Computed values

Within hybrid DFT (HSE06), rock salt ZrC is found to have a Poisson's ratio (Hill average) of 0.195, a longitudinal speed of sound in a polycrystal of 8.514 km/s, a transverse speed of sound in a polycrystal of 5.242 km/s and an elastic Debye temperature of 734.2 K. As measured, ZrC (Fm-3m) has a Poisson's ratio of 0.2, a longitudinal speed of sound of 8.24 km/s (298 K) and a Debye temperature of 699 K (experimental value quoted from Chang).